Simulation summary

DFT-HSE06 gives orthorhombic ordered Mg0.5Zn0.5Te (space group Pmn21, No. 31) (+1% [100] uniaxial strain) a unit cell dimension a of 4.484 Å, a b of 8.938 Å, a c lattice constant of 6.265 Å, a mass per unit volume of 4.561 g cm⁻³, an average nearest-neighbour interatomic distance of 2.694 Å and a minimum first-shell distance around Zn of 2.664 Å.
DFT-r2SCAN predicts that tetragonal Ga4SnSb2Se (space group I-42m, No. 121) has a unit cell dimension a of 6.061 Å, a c lattice constant of 12.15 Å, a mass per unit volume of 5.359 g cm⁻³ and an average nearest-neighbour interatomic distance of 2.609 Å.
r²SCAN+D3(BJ) gives C3H7NO2S (space group P212121) a unit cell dimension a of 5.394 Å, a b of 8.080 Å, a c lattice constant of 11.89 Å, a mass per unit volume of 1.553 g cm⁻³ and an average nearest-neighbour interatomic distance of 1.147 Å. Experimentally, it has a = 5.416, b = 8.143, c = 11.937 Å (30 K, diffraction, on the paper's own axes).
DFT-HSE06 gives orthorhombic ordered SrSe0.25Te0.75 (space group Cmmm, No. 65) (-2.4% [100] uniaxial strain) a unit cell dimension a of 9.106 Å, a b of 13.21 Å, a c lattice constant of 4.713 Å, a mass per unit volume of 4.758 g cm⁻³, an average nearest-neighbour interatomic distance of 3.249 Å and a minimum first-shell distance around Te of 3.277 Å.
DFT-r2SCAN predicts that tetragonal Mg2AuGaSe4 (space group I-42m, No. 121) has a unit cell dimension a of 5.959 Å, a c lattice constant of 11.39 Å, a mass per unit volume of 5.182 g cm⁻³ and an average nearest-neighbour interatomic distance of 2.481 Å.
DFT-r2SCAN predicts that triclinic In2GaAl2BAs6 (space group P1, No. 1) (30% unlike-species pairs, Cm ordering) has a unit cell dimension a of 3.997 Å, a b of 7.003 Å, a c lattice constant of 10.53 Å, a mass per unit volume of 4.929 g cm⁻³ and an average nearest-neighbour interatomic distance of 2.369 Å.
DFT-r2SCAN predicts that trigonal barium tetragermanate (space group P321, No. 150) has a unit cell dimension a of 11.65 Å, a c lattice constant of 4.755 Å, a mass per unit volume of 5.098 g cm⁻³, an average nearest-neighbour interatomic distance of 1.831 Å, a minimum first-shell distance around Ge of 1.740 Å and a largest Ge–ligand distance in the first coordination shell of 1.902 Å. Measurements on it find a = 11.61, c = 4.74 Å (X-ray powder diffraction). Measurements on BaGe4O9 (hexagonal) find a density of 5.09 g/cm³.
r²SCAN+D3(BJ) gives In2S2Te (space group R3m) (-2.25% uniaxial strain along [0001]) a unit cell dimension a of 3.928 Å, a c lattice constant of 27.85 Å, a mass per unit volume of 5.638 g cm⁻³, an average nearest-neighbour interatomic distance of 2.712 Å, a minimum first-shell distance around Te of 2.816 Å and a largest Te–ligand distance in the first coordination shell of 2.816 Å.
DFT-r2SCAN gives an isolated sheet of CdSn5O6 a unit cell dimension a of 4.136 Å, a b of 10.72 Å, an average nearest-neighbour interatomic distance of 2.164 Å and a height difference Δz between the highest and lowest atoms of 2.373 Å.
DFT-r2SCAN gives tetragonal Hf6Ga2C (space group P4/mmm, No. 123) a unit cell dimension a of 4.414 Å, a c lattice constant of 8.545 Å, a mass per unit volume of 12.19 g cm⁻³ and an average nearest-neighbour interatomic distance of 2.581 Å.
DFT-HSE06 gives Cd3HgSSe3 (space group Pm) a unit cell dimension a of 7.029 Å, a b of 4.311 Å, a c lattice constant of 7.465 Å, a mass per unit volume of 5.923 g cm⁻³, an average nearest-neighbour interatomic distance of 2.610 Å and a β angle of the conventional unit cell of 90.02 degrees.
DFT-r2SCAN gives Pt4Cu3Al (space group I4/mmm) (+2% biaxial strain in the (001) plane) a unit cell dimension a of 4.063 Å, a c lattice constant of 13.26 Å, a mass per unit volume of 15.15 g cm⁻³, an average nearest-neighbour interatomic distance of 2.611 Å, a minimum first-shell distance around Cu of 2.606 Å and a largest Cu–ligand distance in the first coordination shell of 2.873 Å.